DFT results

r2SCANh run on Mg2ZnSe2S (Cmc21) finished: volume per atom = 23.8 Å³/atom
PBEsol run on LaRhGe3 (I4mm) finished: volume per atom = 19.4 Å³/atom
r2SCAN+rVV10 run on tetragonal Sc2OsAl (P4/mmm) finished: volume per atom = 17.8 Å³/atom
r2SCAN run on tetragonal Ag4Cd8Pb (I4/mmm) finished: volume per atom = 21.0 Å³/atom
r2SCAN+rVV10 run on rhombohedral Y6WO12 (R-3) finished: volume per atom = 13.4 Å³/atom [measured: volume 13.45 Å³/atom (diffraction)]
HSE06 run on cubic MgMo2O4 (Fd-3m) finished: volume per atom = 11.6 Å³/atom
r2SCAN run on monoclinic RbAlTi3O8 (Cm) finished: volume per atom = 11.4 Å³/atom
r2SCAN run on orthorhombic Y2FeGe4 (Amm2) finished: volume per atom = 19.7 Å³/atom
r2SCAN+rVV10 run on NaCl-type lutetium monotelluride finished: volume per atom = 26.9 Å³/atom [measured: volume 26.48 Å³/atom (diffraction)]
r2SCAN run on monoclinic HfZr4N6 (C2/m) finished: volume per atom = 12.8 Å³/atom
r2SCAN+rVV10 run on rhombohedral LiSbTe2 (R-3m) finished: volume per atom = 28.1 Å³/atom
r2SCAN+rVV10 run on 2H-niobium(IV) selenide, no spin finished: volume per atom = 21.9 Å³/atom [measured: NbSe2 (P63/mmc): volume 21.44 Å³/atom (diffraction)]
rev-vdW-DF2 run on trigonal Bi4As2Se3 (P-3m1) finished: volume per atom = 28.2 Å³/atom
r2SCAN+rVV10 run on Ti3NbSn2C2 (P3m1) finished: volume per atom = 14.9 Å³/atom
r2SCAN run on trigonal Ba24CrTe15O72 (P3m1) finished: volume per atom = 15.2 Å³/atom
r2SCAN run on orthorhombic Na2CuTaSe4 (Fddd) finished: volume per atom = 26.7 Å³/atom
r2SCAN+rVV10 run on rhombohedral Bi2CdTe4 (R-3m), no spin finished: volume per atom = 32.9 Å³/atom
r2SCAN+rVV10 run on monoclinic Cu2HgSnTe2Se2 (C2) finished: volume per atom = 26.9 Å³/atom
HSE06 run on ZrW2O8 (C2/c) finished: volume per atom = 13.1 Å³/atom [measured: ZrW2O8 (P213): volume 17.44 Å³/atom (diffraction)]
r2SCAN+rVV10 run on chalcopyrite copper gallium ditelluride finished: volume per atom = 26.9 Å³/atom
r2SCAN run on Fe2Rh5Si (Pbam) finished: volume per atom = 13.3 Å³/atom
r2SCAN run on triclinic Mg4Ti5TaO16 (P1) finished: volume per atom = 11.1 Å³/atom
r2SCAN run on tetragonal Sr16Y7ScTa8O48 (I4/m) finished: volume per atom = 14.0 Å³/atom
r2SCAN+rVV10 run on alpha'-distrontium silicate finished: volume per atom = 13.7 Å³/atom